Q: What does PBEsol give for Nb<sub>2</sub>S<sub>3</sub>Se (P3m1)?
A: The N(E) within ~0.2 eV of E<sub>F</sub> is 0.873 states/eV per atom.

Q: What does PBEsol give for Ti<sub>4</sub>AlGeC<sub>2</sub> (P-6m2)?
A: The N(E) within ~0.2 eV of E<sub>F</sub> is 0.396 states/eV per atom.

Task: estimate the LAK result for IrCuAl6 (P-6m2) (at 2.5 GPa).
Answer: N(E) within ~0.2 eV of E<sub>F</sub> 0.298 states/eV per atom

Task: estimate the PBE result for NbRuO<sub>4</sub> (niobium ruthenium oxide) (Cmmm) (biaxially strained by +1% in the (010) plane, cell otherwise fixed).
Answer: N(E) within ~0.2 eV of E<sub>F</sub> 0.677 states/eV per atom

Q: What does PBE give for LiAgCuS2 (C2/m) (on the lattice of LiAgCuSe2)?
A: The N(E) within ~0.2 eV of E<sub>F</sub> is 0.421 states/eV per atom.

Q: What does PBEsol give for YZrPt<sub>2</sub> intermetallic (Amm2) (using the YTaPt<sub>2</sub> cell parameters)?
A: The N(E) within ~0.2 eV of E<sub>F</sub> is 0.622 states/eV per atom and the average v<sub>F</sub> is 4.029 10⁵ m/s.

Task: estimate the optB86b-vdW result for NbSi<sub>4</sub>C<sub>3</sub>Ge<sub>2</sub> (P3m1).
Answer: N(E) within ~0.2 eV of E<sub>F</sub> 0.317 states/eV per atom

Task: estimate the PBEsol result for SnPb4Se5 (I-4m2).
Answer: N(E) within ~0.2 eV of E<sub>F</sub> 0.235 states/eV per atom

Task: estimate the r²SCAN result for SrAl<sub>2</sub>Si<sub>2</sub> (strontium aluminum silicide) (P-3m1) (P = 3 GPa).
Answer: N(E) within ~0.2 eV of E<sub>F</sub> 0.095 states/eV per atom and melting point 1324 K
Measurements on SrAl2Si2 (P-3m1) at ambient pressure find a melting point of 1293 K (thermal analysis).

Q: What does PBE give for platinum?
A: The N(E) within ~0.2 eV of E<sub>F</sub> is 1.901 states/eV per atom, the average v<sub>F</sub> is 4.000 10⁵ m/s, the G<sub>VRH</sub> is 51.41 GPa, the Young's modulus E in the Hill approximation is 144.1 GPa, the C11 is 284.6 GPa and the C12 is 222.0 GPa.
Measurements on it find a shear modulus of 64 GPa (approximate, depends on sample preparation), a Young's modulus of 171 GPa (face-centered cubic), a C11 of 347 GPa (fcc) and a C12 of 250.7 GPa (cubic, single crystal).

Task: estimate the PBEsol result for AuAgAl intermetallic (R3m) ([0001]–[11-20] shear strain: +2.4%).
Answer: N(E) within ~0.2 eV of E<sub>F</sub> 0.251 states/eV per atom, average v<sub>F</sub> 10.49 10⁵ m/s, energy difference ΔE with respect to the unstrained lattice 1.070 meV atom⁻¹ and stress in shear 0.931 GPa

Q: What does PBEsol+SOC give for TaGe (tantalum germanide) (F-43m)?
A: The N(E) within ~0.2 eV of E<sub>F</sub> is 0.858 states/eV per atom and the average v<sub>F</sub> is 3.549 10⁵ m/s.

Q: What does PBE+D3(BJ) give for AgGaOSe (Pmm2) (P = 2 GPa)?
A: The N(E) within ~0.2 eV of E<sub>F</sub> is 0.341 states/eV per atom and the average v<sub>F</sub> is 6.072 10⁵ m/s.

Q: What does WC give for RuCoPtSi<sub>6</sub> (ruthenium cobalt platinum silicide) (Imm2) ((100) plane strained biaxially by +0.5%)?
A: The N(E) within ~0.2 eV of E<sub>F</sub> is 0.380 states/eV per atom.

Q: What does BLYP give for Pd<sub>5</sub>RuGe<sub>3</sub> (palladium ruthenium germanide) (Amm2)?
A: The N(E) within ~0.2 eV of E<sub>F</sub> is 0.516 states/eV per atom.

Task: estimate the PBE result for PtCu<sub>3</sub>Sn<sub>4</sub> intermetallic (P2/m) ((010) plane strained biaxially by -1%) (remark: doubtful).
Answer: N(E) within ~0.2 eV of E<sub>F</sub> 0.349 states/eV per atom and energy difference ΔE with respect to the unstrained lattice 1.201 meV atom⁻¹